B₂CoIr₂Sc (Cccm, no. 66); GAM; volume 12 Å³ per atom
NaO₂Sb (C2/c, no. 15); DFT (PBEsol); volume 15 Å³ per atom
Ca₂FeH₆ (Fm3̄m, no. 225); DFT (PBEsol); volume 9 Å³ per atom
HI₂KSn (P2₁/m, no. 11), on the lattice of KSnFI2; r2SCAN+rVV10; lowest optical phonon at the zone centre (negative if imaginary) 21.42 cm⁻¹
Sr2ScRuO6 (Fm-3m); DFT-LDA (remark: not the ground state); magnetic moment 0.1 μB per atom
GaHf₃Ir₆Zn₂ (Immm, no. 71); HSE06 hybrid DFT; density of states within about 0.4 eV of the Fermi level 0.214 states/eV per atom
NSnSr (P4/nmm, no. 129); r2SCAN+rVV10; volume 21 Å³ per atom
AsCaLaS (R3m, no. 160); PET-OMAD-S (machine-learned potential); elastic constant C44 39.60 GPa; Poisson's ratio (Hill average) 0.300; longitudinal speed of sound in a polycrystal 4.661 km/s; transverse speed of sound in a polycrystal 2.491 km/s; elastic Debye temperature 279.7 K
MoSi₂W (P4mm, no. 99); DFT (PBEsol); phonon-limited resistivity at 300 K 19 μΩ cm
AgCdCuS₂SnTe₂ (C2, no. 5); HISS (remark: doubtful); hole mass (harmonic mean over directions) 0.300 m_e
GeSi₅ (I4̄m2, no. 119), -3% uniaxial strain along [110]; DFT-LDA (remark: doubtful: the gap is so narrow that the bands may be crossed or inverted); computed band gap 0.0 eV
In₂SiTe₄Zn (I4̄2m, no. 121); HSE06 hybrid DFT; formation energy -0.3 eV per atom
As₂In₅Sb₃ (R3m, no. 160); r2SCAN meta-GGA; formation energy -0.3 eV per atom
SSc₄Se₃ (Pm3̄m, no. 221); PBEsol+SOC (remark: doubtful: it includes the strain energy of another functional's geometry); formation energy -1.7 eV per atom
half-Heusler HfPdSn; r2SCAN meta-GGA; lattice constant a 6.318 Å; density 10.63 g/cm³; mean distance to the nearest neighbour 2.736 Å; shortest distance from Sn to its first shell of neighbours 2.736 Å; longest distance from Sn to its first shell of neighbours 2.736 Å; vs measured: a = 6.299 Å (diffraction)
MgPt₂Si₂Sr (P3̄m1, no. 164); r2SCAN meta-GGA; resistivity from phonons at 300 K (in the basal plane) 11.34 μΩ cm; resistivity from phonons at 300 K (along c) 200.9 μΩ cm; electron-phonon coupling constant λ 0.487; electrons' mean free path at 300 K 8.468 nm
CaCuPtSi₂ (I4̄m2, no. 119), -1.2% biaxial strain in the (001) plane; DFT (PBEsol); lowest optical phonon at the zone centre (negative if imaginary) 107.6 cm⁻¹
As₂Au₂Ca (I4/mmm, no. 139); r2SCAN meta-GGA; density of states within about 0.2 eV of the Fermi level 0.306 states/eV per atom; Drude plasma energy (mean over directions) 4.180 eV; Drude plasma energy (in the basal plane) 3.377 eV; Drude plasma energy (along c) 5.440 eV; resistivity times mean free path, ρλ (mean over directions) 20.19 10⁻¹⁶ Ω m²; resistivity times mean free path, ρλ (in the basal plane) 29.34 10⁻¹⁶ Ω m²
alpha-BiB3O6 (C2); DFT (PBEsol); computed band gap 3.9 eV; vs measured: band gap = 4.55 eV (single crystal)
ScHfN (P-6m2); HSE06 hybrid DFT (remark: without LO-TO splitting); highest zone-center phonon 555 cm⁻¹
ZnSc4P4S (R3m); DFT (PBEsol) (remark: without LO-TO splitting); highest zone-center phonon 399 cm⁻¹
AuSn₂ (Pnnm, no. 58), +3% biaxial strain in the (010) plane; r2SCAN meta-GGA; density of states within about 0.2 eV of the Fermi level 0.459 states/eV per atom; energy relative to the unstrained cell 6.758 meV/atom; mean in-plane stress, positive in tension 0.654 GPa
Hf₂NZr (Cmmm, no. 65), +2.4% uniaxial strain along [010], other dimensions held; r2SCAN+rVV10; density of states within about 0.2 eV of the Fermi level 0.441 states/eV per atom; mean Fermi velocity 4.070 10⁵ m/s; energy relative to the unstrained cell 8.284 meV/atom; uniaxial stress, positive in tension 6.113 GPa
Al₂CuRh (P4/mmm, no. 123); DFT (PBEsol); formation energy -0.6 eV per atom
Ge₃SiTiW (Amm2, no. 38); HSE06 hybrid DFT; computed band gap 0.0 eV
GaLi₂Te₄Tl (I4̄, no. 82), +1% uniaxial strain along [001]; PBEsol+D3(BJ); computed smallest direct gap 1.185 eV
Cl₅Cs₂Mo (P4/mmm, no. 123); r2SCAN meta-GGA (remark: not the ground state); magnetic moment 0.4 μB per atom
AlAs₃CdGeInSb (P1, no. 1); WC (remark: doubtful: it includes the strain energy of another functional's geometry); energy of mixing from CdIn2GeSbAs3 and CdAl2GeSbAs3 in the Cm structure -0.969 meV/atom
V6GeAs (Pm-3); HLE17; density of states within about 0.2 eV of the Fermi level 1.307 states/eV per atom
Al₂BInN₄ (P4̄2m, no. 111), +2% biaxial strain in the (001) plane; HSE06 hybrid DFT; computed band gap 3.1 eV
La₂O₆SnSr (R3̄, no. 148); DFT (PBEsol) (remark: without LO-TO splitting); highest zone-center phonon 604 cm⁻¹
MgPb3Sn2S6 (P3m1), on the lattice of MgPb3Sn2Se6; r2SCANh; computed smallest direct gap 1.608 eV